{"formula": "HfZrC2", "sg": "R-3m", "case": "+3% biaxial strain in the (0001) plane", "xc": "PBE", "a-axis lattice constant [Å]": 3.409, "cell parameter along the c axis [Å]": 31.90, "calculated density [g/cm3]": 9.117, "⟨dNN⟩ [Å]": 2.371, "shortest Zr–X distance (X in the first shell) [Å]": 2.381, "longest Zr bond length in the first coordination shell [Å]": 2.385}
{"formula": "TaZrSi2O8", "sg": "Amm2", "case": "at 1.5 GPa", "xc": "PET-OMat-S (machine-learned potential)", "V/N [Å^3/atom]": 12.0}
{"formula": "ScNi6AsP3", "sg": "P-6m2", "xc": "MACE-MPA-0 (machine-learned potential)", "formation energy [eV atom⁻¹]": -0.62}
{"formula": "InSn", "sg": "Pm-3m", "xc": "AM05", "DOS near EF (about ±0.2 eV) [states/eV per atom]": 0.506, "average vF [10⁵ m/s]": 13.52, "relative energy vs. the C222 polymorph [meV atom⁻¹]": -26.93}
{"formula": "In2Al2GaSb5", "sg": "C2", "xc": "PBE", "formation energy [eV atom⁻¹]": -0.16}
{"formula": "Ti6BSi2", "sg": "P-62m", "case": "+4.5% shear strain between [1-100] and [0001]", "xc": "PET-OMAD-S (machine-learned potential)", "elastic strain energy [meV atom⁻¹]": 9.684, "shear component of the stress tensor [GPa]": 4.856}
{"formula": "CdTe", "xc": "PBE+D3(BJ)", "remark": "without LO-TO splitting", "highest phonon wavenumber at q = 0 (without LO–TO splitting) [cm^-1]": 142, "expt.": "highest zone-centre phonon = 141 cm⁻¹ (Raman scattering)"}
{"formula": "W2Mo2SSe7", "sg": "Cm", "xc": "PBE+D3(BJ)", "remark": "doubtful", "electron effective mass m* [m_e]": 0.50}
{"formula": "Na4Zn2CS2", "sg": "P4/mmm", "xc": "PET-OMat-S (machine-learned potential)", "frequency of the lowest Γ-point optical mode (negative values denote imaginary frequencies) [cm^-1]": 50.26}
{"formula": "WC-type NbN", "sg": "P-6m2", "case": "at 6 GPa", "xc": "PBEsol", "remark": "doubtful", "ab-plane unscreened plasma frequency [eV]": 1.862, "c-axis Drude plasma frequency [eV]": 1.490, "expt.": "NbN (Fm-3m): plasma energy = 7.17 eV (film, 295 K, Drude-Lorentz fit to published optical spectra)"}
{"formula": "Sr2CaSn3O9", "sg": "P4/mmm", "case": "at 4.5 GPa", "xc": "PBEsol", "V/N [Å^3/atom]": 12.9}
{"formula": "Ni", "sg": "Fm-3m", "xc": "r2SCAN", "DOS near EF (about ±0.2 eV) [states/eV per atom]": 1.287, "average vF [10⁵ m/s]": 3.423, "spin polarization P close to the Fermi level [%]": -77.59, "maximum atom-resolved spin moment [Bohr magnetons]": 0.721, "expt.": "ordered moment = 0.6 μB (for Ni, reduced to saturation at 0 K)"}
{"formula": "wurtzite ZnS", "sg": "P63mc", "case": "started as wurtzite", "xc": "PBE", "E − E(P63mc, form 1) [meV atom⁻¹]": 2.16}
{"formula": "TiTaNb2N4", "sg": "P3m1", "case": "-3% biaxial strain in the (0001) plane", "xc": "LDA", "DOS near EF (about ±0.2 eV) [states/eV per atom]": 0.233}
{"formula": "LuHf2NbO8", "sg": "Cmm2", "xc": "MACE-MPA-0 (machine-learned potential)", "frequency of the lowest Γ-point optical mode (negative values denote imaginary frequencies) [cm^-1]": 52.92}
{"formula": "CoGeH3", "sg": "Cmcm", "xc": "LDA", "formation energy [eV atom⁻¹]": 0.06}
{"formula": "4H-Ag", "sg": "P63/mmc", "case": "started as P63/mmc", "xc": "revTPSS", "remark": "doubtful", "average vF [10⁵ m/s]": 13.54}
{"formula": "PtTe", "sg": "R-3m", "case": "+3% uniaxial strain along [1-100]", "xc": "PBE+D3(BJ)", "V/N [Å^3/atom]": 22.4, "expt.": "unstrained PtTe (R-3m): volume = 22.65 Å³/atom (diffraction)"}
{"formula": "In2SeS", "sg": "R3m", "case": "+1.5% biaxial strain in the (0001) plane", "xc": "PBE+D3(BJ)", "a-axis lattice constant [Å]": 4.019, "cell parameter along the c axis [Å]": 24.22, "calculated density [g/cm3]": 5.009, "⟨dNN⟩ [Å]": 2.612, "shortest In–X distance (X in the first shell) [Å]": 2.569, "longest In bond length in the first coordination shell [Å]": 2.798}
{"formula": "GeSi3", "sg": "Cm", "case": "-0.5% uniaxial strain along [100]", "xc": "GFN1-xTB (tight binding)", "reciprocal of the direction-averaged inverse hole effective mass [m_e]": 0.271, "elastic strain energy [meV atom⁻¹]": 0.194, "uniaxial stress (tension positive) [GPa]": -0.558}
{"formula": "InAlN2", "sg": "P3m1", "xc": "PBEsol", "frequency of the lowest Γ-point optical mode (negative values denote imaginary frequencies) [cm^-1]": 66.01}
{"formula": "ZnLaYO4", "sg": "I4mm", "xc": "SevenNet-0 (machine-learned potential)", "frequency of the lowest Γ-point optical mode (negative values denote imaginary frequencies) [cm^-1]": -135.6}
{"formula": "Zn3Pt3Si2", "sg": "Pmmm", "case": "at 8 GPa", "xc": "PBEsol", "longest Si bond length in the first coordination shell [Å]": 2.759, "relative change in volume ΔV/V0 [%]": -4.048}
{"formula": "BAlNSb", "sg": "Pmm2", "case": "at 12 GPa", "xc": "LAK", "calculated electronic band gap [eV]": 0.00}